DFT results

Q: What does revPBE+D3 give for hauerite (MnS2) [Pa-3] (remark: D3 may have made this false)?
A: The heat of formation is -0.70 eV per atom.
Experimentally, MnS2 (Pa-3) has a formation enthalpy of -224 kJ/mol (298 K).

Task: estimate the BEEF-vdW result for claudetite (As2O3).
Answer: heat of formation -1.20 eV per atom
As measured, it has a formation enthalpy of -654.8 kJ/mol (monoclinic (claudetite), 298 K).

Task: estimate the r2SCAN result for MgIn2S4 [Imma].
Answer: heat of formation -1.05 eV per atom

Q: What does PBE+U give for NaCl-type TmTe (4f electrons in the valence)?
A: The heat of formation is -1.59 eV per atom.

Task: estimate the r²SCAN-L result for rock-salt NaF.
Answer: heat of formation -2.85 eV per atom
When it is measured, the formation enthalpy is -137.1 kcal/mol (villiaumite).

Task: estimate the PBE0 result for ZrSnS3 [Pnma].
Answer: heat of formation -1.25 eV per atom

Q: What does MACE-MPA-0 (a learned potential that was trained on PBE), at its own relaxed structure and not DFT's give for WAl4 [Cm]?
A: The heat of formation is -0.16 eV per atom.

Q: What does optB86b-vdW give for NaB3O5 [P2_1/c]?
A: The heat of formation is -2.49 eV per atom.
Experiment gives NaB3O5 (P21/c) a formation enthalpy of -2299.1 kJ/mol (monoclinic, 298 K).

Task: estimate the rev-vdW-DF2 result for C14 TiCr2 [P6_3/mmc].
Answer: heat of formation -0.09 eV per atom

Q: What does RPA give for rock-salt UN (on the r2SCAN structure)?
A: The heat of formation is -1.31 eV per atom.
In experiments on it, the formation enthalpy is -72.4 kcal/mol (298 K, recommended value, calorimetry).

Task: estimate the rev-vdW-DF2 result for HgF [I4/mmm].
Answer: heat of formation -1.24 eV per atom
Experiment gives HgF (I4/mmm) a formation enthalpy of -492 kJ/mol for Hg2F2 (tetragonal, 298 K).

Task: estimate the r²SCANh result for C14 Laves phase TaFe2.
Answer: heat of formation -0.02 eV per atom
In the lab, it shows a formation enthalpy of -57.8 kJ/mol.

Q: What does r2SCAN give for ZrW2O8 [P2_13]?
A: The heat of formation is -2.66 eV per atom.

Task: estimate the r²SCAN0 result for SeCl4 [C2/c].
Answer: heat of formation -0.37 eV per atom
In the lab, it shows a formation enthalpy of -183.3 kJ/mol (298 K).

Task: estimate the vdW-DF2 result for CsYZnSe3 [Cmcm].
Answer: heat of formation -1.50 eV per atom

Q: What does rVV10 give for portlandite Ca(OH)2?
A: The heat of formation is -2.01 eV per atom.
Measurements on it find a formation enthalpy of -235.8 kcal/mol (portlandite, 298 K).

Task: estimate the PBE result for Nd3Ni13B2 [P6/mmm].
Answer: heat of formation -0.37 eV per atom

Q: What does r2SCAN give for half-Heusler LiCdP [F-43m]?
A: The heat of formation is -0.57 eV per atom.

Q: What does revPBE+D3 give for orthoferrite SmFeO3 [Pnma]?
A: The heat of formation is -2.37 eV per atom.
When SmFeO3 (Pnma) is measured, the formation enthalpy is -2.809 eV/atom (298.15 K, solid-state electrochemical cells and DSC).

Task: estimate the PBEsol result for Cu3Mg(OH)6Cl2 [P-3m1].
Answer: heat of formation -1.10 eV per atom

Task: estimate the LDA result for Tl3TaS4 [I-43m].
Answer: heat of formation -0.61 eV per atom

Q: What does vdW-DF-cx give for BaMn2P2 [I4/mmm]?
A: The heat of formation is -0.84 eV per atom.

Task: estimate the LDA result for Pb2Nb2O3(SeO3)4 [C2/c].
Answer: heat of formation -1.72 eV per atom

Q: What does OFR2 give for tetragonal TlS [I4/mcm]?
A: The heat of formation is -0.29 eV per atom.
Measurements on it find a formation enthalpy of -52.72 kJ/mol (298 K).